Calculated properties

We ran MACE-MPA-0 (machine-learned potential) on rhombohedral ScAlO3 [R32] and found that its average volume per atom is 10.3 Å³ per atom. Measurements on ScAlO3 (Pnma) find a volume of 9.30 Å³/atom (293 K, diffraction).
We ran MACE-MPA-0 (machine-learned potential) on tetragonal Ag4TiS4 [I-42m] and found that its single-crystal elastic constant C44 is 10.14 GPa, its ν_H is 0.359, its longitudinal sound speed in the polycrystalline material is 3.399 km s⁻¹, its transverse acoustic velocity v_T in polycrystalline form is 1.595 km s⁻¹ and its Debye temperature derived from elastic moduli is 188.8 K.
When alpha-quartz SiO2 is calculated with PW91 (remark: doubtful: it includes the strain energy of another functional's geometry), the total-energy difference E − E_P6222 is -3.58 meV/atom.
When tetragonal BaBi2Pb [P4/mmm] is calculated with PET-OMat-S (machine-learned potential), the single-crystal elastic constant C44 is 19.05 GPa, the ν_H is 0.368, the longitudinal sound speed in the polycrystalline material is 2.351 km s⁻¹, the transverse acoustic velocity v_T in polycrystalline form is 1.074 km s⁻¹ and the Debye temperature derived from elastic moduli is 110.6 K.
When rhombohedral AsI3 [R-3] (-0.8% strain applied along the [1-100] axis) is calculated with r²SCAN+D3(BJ), the cell length a is 7.152 Å, the c-axis lattice parameter is 20.66 Å, the theoretical density is 4.935 g cm⁻³ and the mean transverse strain ε_trans is 0.084 %. Measurements on unstrained AsI3 (D0_5, trigonal, R-3) find a density of 4.702 g/cm³. Measurements on unstrained AsI3 (R-3) find a = 7.193, c = 21.372 Å.
When hexagonal CdTe [P6_3mc] is calculated with LDA, the average volume per atom is 33.2 Å³ per atom. In experiments on CdTe (F-43m), the volume is 34.01 Å³/atom (diffraction).
When hexagonal Ni2BiBr [P-6m2] (at 10 GPa) is calculated with r2SCAN, the theoretical VBM–CBM gap is 0.00 eV.
When trigonal IrCo2 [P-3m1] is calculated with MACE-MPA-0 (machine-learned potential) (remark: not the ground state), the formation energy per atom is 0.08 eV atom⁻¹.
When trigonal Nb2VN3 [P-3m1] (at 6 GPa) is calculated with PBEsol, the cell length a is 3.008 Å, the c-axis lattice parameter is 7.400 Å, the theoretical density is 7.984 g cm⁻³, the mean NN distance is 2.114 Å, the distance from vanadium to the closest atom in its first coordination shell is 2.061 Å and the longest V bond length in the first coordination shell is 2.061 Å.
When orthorhombic Pt2Pd2GeNi [Pmmm] (with the lattice vectors of Pt2Pd2GeSi) is calculated with LDA, the theoretical VBM–CBM gap is 0.00 eV.
When a sheet of TlGaSSe is calculated with r2SCAN, the theoretical VBM–CBM gap is 1.81 eV.
We ran LDA on hexagonal MgZn2O3 [P6_3mc] (remark: doubtful: it includes the strain energy of another functional's geometry) and found that its total-energy difference E − E_P3m1 is -0.10 meV/atom.
We ran rev-vdW-DF2 on Ba2Ti2Fe2As4O [I4/mmm] (+3.6% biaxial strain in the (001) plane, other dimensions held) (remark: doubtful) and found that its near-Fermi-level density of states (DOS, window half-width ≈ 0.4 eV) is 0.755 states/eV per atom.
We ran PET-OMAD-S (machine-learned potential) on AlIn [R-3m] and found that its average volume per atom is 21.2 Å³ per atom.
When hexagonal Y2InGaO6 [P-6m2] (at 6 GPa) is calculated with mBJ (remark: doubtful), the directionally averaged hole effective mass (harmonic mean) is 2.563 mₑ.
We ran r2SCAN on Fe3Nb4O12F2 [R-3m] and found that its magnetic moment is 0.57 μB/atom.
When monoclinic PdTaNbSe6 [Cm] (-1.5% (001) biaxial strain) is calculated with r²SCAN+rVV10, the near-Fermi-level density of states (DOS, window half-width ≈ 0.2 eV) is 0.137 states/eV per atom, the elastic strain energy is 3.441 meV/atom and the average of the two in-plane principal stresses (tension taken as positive) is -1.732 GPa.
We ran r2SCAN on Li8SnO6 [P63cm] and found that its theoretical VBM–CBM gap is 3.13 eV.
We ran PBE+SOC on a 2D slab of ZrSSe and found that its theoretical VBM–CBM gap is 0.51 eV.
When Fe3Co2Ni [Cmmm] (-3% uniaxial strain along [100]) is calculated with PBEsol, the cell length a is 3.681 Å, the cell parameter along the b axis is 11.21 Å, the c-axis lattice parameter is 3.159 Å, the theoretical density is 8.768 g cm⁻³, the mean NN distance is 2.425 Å and the distance from iron to the closest atom in its first coordination shell is 2.424 Å.
When tetragonal NiAu [P4/mmm] (antiferromagnetic order between adjacent (110) planes) is calculated with PBE (remark: doubtful), the near-Fermi-level density of states (DOS, window half-width ≈ 0.4 eV) is 1.133 states/eV per atom.
We ran PBEsol on YCr5Fe7 [Imm2] (-2% biaxial strain in the (001) plane) and found that its longest Cr bond length in the first coordination shell is 2.576 Å and its ε_zz (z normal to the (001) plane) is 1.441 %.
When Ga2Al3BN6 [Cm] is calculated with PBE0@PBE, the theoretical lowest direct bandgap is 5.079 eV.
When trigonal CdZnSe2 [P3m1] (at 4 GPa) is calculated with PET-MAD-S 1.6 (machine-learned potential), the average volume per atom is 24.1 Å³ per atom.
When a sheet of Al2SeS (-1.5% biaxial strain in its plane) is calculated with PBEsol, the elastic strain energy is 4.666 meV/atom and the average in-plane stress σ_2D (+ tensile, − compressive) is -1.629 N/m.
When hexagonal YSc [P-6m2] (+0.75% strain applied along the [0001] axis) is calculated with PBEsol, the mean transverse strain ε_trans is -0.156 %.
We ran PET-OMat-S (machine-learned potential) on a 2D slab of ZnBi2Te4 (isotropic in-plane strain of +2.4%) and found that its elastic strain energy is 7.977 meV/atom and its average in-plane stress σ_2D (+ tensile, − compressive) is 2.162 N/m.
When orthorhombic CdCoMnO4 [Pmmn] is calculated with PBE+U, the cell length a is 5.923 Å, the cell parameter along the b axis is 10.95 Å and the c-axis lattice parameter is 5.196 Å.
When monoclinic BeCd4Se2Te3 [Cm] (-2% strain applied along the [001] axis) is calculated with r2SCAN, the cell length a is 22.87 Å, the cell parameter along the b axis is 4.405 Å, the c-axis lattice parameter is 6.108 Å, the theoretical density is 5.592 g cm⁻³, the mean NN distance is 2.571 Å and the distance from cadmium to the closest atom in its first coordination shell is 2.661 Å.
We ran PET-OMat-S (machine-learned potential) on HfTa4W2C7 [R3m] and found that its bulk modulus is 311 GPa.
When B20 NiSi [P2_13] is calculated with PET-OMat-S (machine-learned potential), the longitudinal sound speed in the polycrystalline material is 6.072 km s⁻¹, the transverse acoustic velocity v_T in polycrystalline form is 2.509 km s⁻¹ and the Debye temperature derived from elastic moduli is 375.3 K. When NiSi (Pnma) is measured, the Debye temperature is 497 K (single crystal, calorimetric, T^3 term of the low-temperature specific heat).
We ran MACE-MPA-0 (machine-learned potential) on Al5BAs6 [P3m1] and found that its Voigt–Reuss–Hill shear modulus is 32.12 GPa, its Young's modulus (Voigt–Reuss–Hill average) is 84.88 GPa, its single-crystal elastic constant C11 is 122.5 GPa, its single-crystal elastic constant C12 is 62.88 GPa, its single-crystal elastic constant C13 is 45.73 GPa and its single-crystal elastic constant C33 is 159.6 GPa.